DFT results

[MS0] 4H-silicon carbide: cell volume per atom = 10.4 Å^3/atom; vs measured: SiC (R3m): volume = 10.33 Å³/atom (diffraction)
[rVV10] Mo2Ni in I4/mcm: theoretical E_gap = 0.00 eV
[GGA-PBEsol] FeAu₃ in I4/mmm: magnetic moment per atom = 0.78 Bohr magnetons per atom; vs measured: FeAu3 (alloy, Fm-3m): saturation moment per atom = 0.725 μB
[GGA-PBEsol] Mg₂CdZnSe₃S in Amm2: theoretical E_gap = 1.71 eV
[GGA-PBEsol] BaCuAgSnGe in Imm2: density of states N(E) averaged over approximately EF ± 0.2 eV = 0.369 states/eV per atom
[r²SCAN] BeCdGe₂P₄ in I-4: bulk modulus K = 82 GPa
[r²SCAN] Zn2PN3 in Cmc21: cell parameter a = 9.329 Å, lattice constant b = 5.448 Å, c = 4.931 Å, density = 5.400 g cm⁻³, mean distance to the closest neighbouring atom = 1.756 Å, shortest N nearest-neighbour distance = 1.613 Å; vs measured: a = 9.378, b = 5.477, c = 4.924 Å (powder X-ray diffraction, on the paper's own axes)
[HSE06] InAl₃P₂Sb₂ in Cm: density = 4.025 g cm⁻³, mean distance to the closest neighbouring atom = 2.477 Å, cell parameter a = 15.34 Å, lattice constant b = 4.193 Å, c = 7.221 Å, lattice angle β of the conventional cell = 117.1 °
[r2SCAN+D3(BJ)-ATM] MgAg2SnS4 in P-42m, -2% biaxial strain in the (001) plane: theoretical minimum direct energy gap = 0.994 eV
[HSE06] Ta2WNb2C5 in P3m1 (remark: doubtful: it includes the strain energy of another functional's geometry): ΔEf = -0.22 eV atom⁻¹
[rVV10] Ti2ZrS4Se2 in P3m1, +1% biaxial strain in the (0001) plane: min. optical phonon freq. at Γ (imag. as negative) = 22.93 cm⁻¹
[HSE06] yttrium sesquiselenide in Fddd (remark: without LO-TO splitting): top zone-centre optical mode = 231 cm⁻¹
[HSE06] SnPb₂CGe₂ in I-4m2, +3.6% shear strain between [001] and [110]: theoretical E_gap = 0.00 eV
[LDA] Pd₃Ag₂AuO₆ in P2/m: density of states N(E) averaged over approximately EF ± 0.4 eV = 0.347 states/eV per atom, mixing energy relative to PdAgO₂ and PdAuO₂ in the Pmmm structure = -13.55 meV per atom
[GW (G0W0 from PBEsol)] CdLa₂SiO₆ in R-3: theoretical E_gap = 5.60 eV
[GGA-PBEsol] CaMn₂P₂ in P-3m1, +1.5% uniaxial strain along [0001]: magnetic moment per atom = 0.67 Bohr magnetons per atom
[HSE06] CsKPdCl₄ in Pmmm: ΔEf = -1.57 eV atom⁻¹
[GGA-PBEsol] HfCdZn in P4/nmm, on the lattice of HfAgZn: product of resistivity and electron mean free path along the c direction = 20.27 10⁻¹⁶ Ω m²
[GGA-PBEsol] Zr₂Ta₂Pt in I4/mmm: bulk modulus K = 172 GPa
[r²SCAN] In₅NAs₃Sb in R3m, at 0.5 GPa: min. optical phonon freq. at Γ (imag. as negative) = 27.65 cm⁻¹
[PET-OMAD-S (machine-learned potential)] B₂Al₄N₅As in P3m1: min. optical phonon freq. at Γ (imag. as negative) = 50.12 cm⁻¹
[r2SCAN+D3(BJ)-ATM] Li₂CdI₄ in P-42m, +2.4% biaxial strain in the (001) plane, other dimensions held: low-frequency dielectric constant = 5.6
[GGA-PBEsol] WNi₈ in I4/mmm: bulk modulus K = 249 GPa
[GGA-PBEsol] Sn₂GeSi₅ in Cmm2: bulk modulus K = 73 GPa
[TM] A-type yttria, at 8 GPa: cell volume per atom = 12.8 Å^3/atom; vs measured: Y2O3 (Ia-3) at ambient pressure: volume = 14.87 Å³/atom (diffraction)
[HSE06] Zn₄CdS₃Te₂ in P1 (remark: doubtful: it includes the strain energy of another functional's geometry): mixing energy relative to Zn₅S₃Te₂ and Cd₅S₃Te₂ in the C2 structure = 7.222 meV per atom
[HSE06+D3(BJ)] TlHSe in P-1: theoretical minimum direct energy gap = 1.199 eV, directionally averaged hole effective mass (harmonic mean) = 1.407 m₀, shear modulus (VRH average) = 10.02 GPa, Young's modulus E in the Hill approximation = 24.16 GPa, Hill-averaged Poisson ratio = 0.206
[HSE06] Cu₂IrZn in P4/mmm: theoretical E_gap = 0.00 eV
[HSE06] YPdAgGe2 in I-4m2: min. optical phonon freq. at Γ (imag. as negative) = 83.62 cm⁻¹
[RS-DDH] CsScS2O8 in P-3m1: theoretical E_gap = 8.42 eV
[TASK] aluminium arsenate in F-43m (remark: doubtful): directionally averaged hole effective mass (harmonic mean) = 1.826 m₀
[r²SCAN] BaCu2SiS3Se in P1, on the lattice of BaCu2GeS3Se (remark: without LO-TO splitting): top zone-centre optical mode = 496 cm⁻¹